Calculated properties

HfNb2Rh6Zn3 (#71) by DFT-HSE06 => density of electronic states g(E) within roughly 0.4 eV on either side of the Fermi level 0.432 states/eV per atom
CaYZn (#8) by DFT-r2SCAN => density of electronic states g(E) within roughly 0.4 eV on either side of the Fermi level 0.839 states/eV per atom, highest zone-center phonon frequency of the computed cell 196.4 cm-1
zinc germanium arsenide (#5) by r²SCAN-L => density of electronic states g(E) within roughly 0.4 eV on either side of the Fermi level 0.077 states/eV per atom
LuFeO3 (#167) by DFT (LDA) => density of electronic states g(E) within roughly 0.4 eV on either side of the Fermi level 0.683 states/eV per atom, spin polarization near the Fermi level -58.14 %, maximum spin magnetic moment on a single atom 2.672 μB [expt.: LuFeO3 (P63cm): ordered moment 2.84 μB (for Fe, at 6 K, by neutron diffraction, on a bulk sol-gel sample)]
Ba2Sr2Cd4Si3Ge (#107), on the lattice of Ba2Sr2Mg4Si3Ge by DFT-PBEsol => density of electronic states g(E) within roughly 0.4 eV on either side of the Fermi level 0.253 states/eV per atom
Ti6Nb2VZn3 (#65), +1.2% biaxial strain in the (001) plane by DFT-PBEsol => density of electronic states g(E) within roughly 0.4 eV on either side of the Fermi level 1.268 states/eV per atom, strain energy 2.374 meV atom⁻¹, direction-averaged in-plane stress σip (positive for tension) 1.888 GPa
In7N3As3Sb (#44) by DFT-HSE06 => density of electronic states g(E) within roughly 0.4 eV on either side of the Fermi level 0.090 states/eV per atom
Pb3Ge4 (#166), on the lattice of Sn3Ge4 by DFT-r2SCAN => density of electronic states g(E) within roughly 0.4 eV on either side of the Fermi level 0.117 states/eV per atom
In6N3S2O (C2/m) by HSE12s+SOC => density of electronic states g(E) within roughly 0.4 eV on either side of the Fermi level 0.221 states/eV per atom
ZrV3Ru4 (Im-3m) by LDA (VWN) => density of electronic states g(E) within roughly 0.4 eV on either side of the Fermi level 1.540 states/eV per atom, spin polarization near the Fermi level 14.31 %, maximum spin magnetic moment on a single atom 0.317 μB
Sc3ZnAl2 (#123) by DFT (LDA) => density of electronic states g(E) within roughly 0.4 eV on either side of the Fermi level 0.610 states/eV per atom
Zr4P3N (Pm-3m) by DFT-PBEsol => density of electronic states g(E) within roughly 0.4 eV on either side of the Fermi level 0.427 states/eV per atom, G_VRH 84.71 GPa, aggregate Young's modulus Y (VRH) 216.3 GPa, highest zone-center phonon frequency of the computed cell 401.1 cm-1, isotropic Poisson ratio (VRH) 0.277, longitudinal wave velocity of the polycrystalline aggregate 6.810 km s⁻¹
LaCuGa (#44) by DFT-HSE06 => density of electronic states g(E) within roughly 0.4 eV on either side of the Fermi level 0.435 states/eV per atom
anticotunnite magnesium germanide by DFT-PBEsol => density of electronic states g(E) within roughly 0.4 eV on either side of the Fermi level 0.220 states/eV per atom, G_VRH 24.99 GPa, aggregate Young's modulus Y (VRH) 65.15 GPa, ΔE (vs. Fm-3m phase) 43.55 meV atom⁻¹, isotropic Poisson ratio (VRH) 0.303, longitudinal wave velocity of the polycrystalline aggregate 5.119 km s⁻¹ [expt.: Mg2Ge (Fm-3m): shear modulus 46.8 GPa (Voigt average from measured stiffnesses)]
Ca2CoNiN2 (Pmmm) by r²SCAN+rVV10 => density of electronic states g(E) within roughly 0.4 eV on either side of the Fermi level 0.554 states/eV per atom
4Hb-tantalum disulfide (#194), -1.5% biaxial strain in the (11-20) plane by MS-B86bl => density of electronic states g(E) within roughly 0.4 eV on either side of the Fermi level 0.501 states/eV per atom
312 MAX phase Ti3C2Sn by SCAN+rVV10 => density of electronic states g(E) within roughly 0.4 eV on either side of the Fermi level 0.315 states/eV per atom
PtBiS (#198) by SCAN => density of electronic states g(E) within roughly 0.4 eV on either side of the Fermi level 0.428 states/eV per atom
Cd3HgSb4P4 (R3m) by DFT-PBEsol (remark: doubtful) => density of electronic states g(E) within roughly 0.4 eV on either side of the Fermi level 0.367 states/eV per atom
Co2RhNi3Mg6 (#71), +2% biaxial strain in the (001) plane, other dimensions held by DFT-r2SCAN => density of electronic states g(E) within roughly 0.4 eV on either side of the Fermi level 0.679 states/eV per atom, strain energy 8.477 meV atom⁻¹, direction-averaged in-plane stress σip (positive for tension) 4.652 GPa
Ti4RuIrSi4 (C2/m) by vdW-DF2 => density of electronic states g(E) within roughly 0.4 eV on either side of the Fermi level 0.836 states/eV per atom, mixing energy relative to Ti2IrSi2 and Ti2RuSi2 in the Immm structure -0.196 meV atom⁻¹
TaSn3S5Te2Se (#6) by rVV10 => density of electronic states g(E) within roughly 0.4 eV on either side of the Fermi level 0.289 states/eV per atom, G_VRH 13.75 GPa, aggregate Young's modulus Y (VRH) 35.67 GPa, highest zone-center phonon frequency of the computed cell 353.4 cm-1, mixing energy relative to TaSn3S5Se3 and TaSn3S5Te3 in the Pm structure 4.218 meV atom⁻¹, isotropic Poisson ratio (VRH) 0.297
V2NiPt2Pd (Pmm2) by DFT-HSE06 => density of electronic states g(E) within roughly 0.4 eV on either side of the Fermi level 0.546 states/eV per atom, highest zone-center phonon frequency of the computed cell 270.9 cm-1, mixing energy relative to V2Pt3Pd and V2Ni3Pd in the Pmm2 structure -20.68 meV atom⁻¹
Y6In2GaP3 (#12), +1% biaxial strain in the (010) plane by DFT (LDA) => density of electronic states g(E) within roughly 0.4 eV on either side of the Fermi level 0.521 states/eV per atom
MoNi4 (I4/m) by MS2 => density of electronic states g(E) within roughly 0.4 eV on either side of the Fermi level 1.059 states/eV per atom
CuTi2SbP2 (#25) by DFT-r2SCAN => density of electronic states g(E) within roughly 0.4 eV on either side of the Fermi level 0.642 states/eV per atom, highest zone-center phonon frequency of the computed cell 319.0 cm-1, mixing energy relative to CuTi2Sb3 and CuTi2P3 in the P-4m2 structure 91.56 meV atom⁻¹
V4Fe3Co3Al2 (I4/mmm) by AM05 => density of electronic states g(E) within roughly 0.4 eV on either side of the Fermi level 1.077 states/eV per atom, spin polarization near the Fermi level 24.07 %, maximum spin magnetic moment on a single atom 1.222 μB
Zr2WMo3N6 (#149) by DFT (LDA) => density of electronic states g(E) within roughly 0.4 eV on either side of the Fermi level 0.338 states/eV per atom
LaAg2Si2 (#69) by LDA (VWN) => density of electronic states g(E) within roughly 0.4 eV on either side of the Fermi level 0.278 states/eV per atom
Zr2Pt2S2Te3Se3 (#8) by r²SCAN+D3(BJ) => density of electronic states g(E) within roughly 0.4 eV on either side of the Fermi level 0.195 states/eV per atom, mixing energy relative to ZrPtSSe3 and ZrPtSTe3 in the Pm structure 22.80 meV atom⁻¹
LiCa4P3N6 (#229), on the lattice of LiCa4B3N6 by DFT-PBEsol => density of electronic states g(E) within roughly 0.4 eV on either side of the Fermi level 0.458 states/eV per atom
SnGe2C (#25) by DFT-r2SCAN => density of electronic states g(E) within roughly 0.4 eV on either side of the Fermi level 0.276 states/eV per atom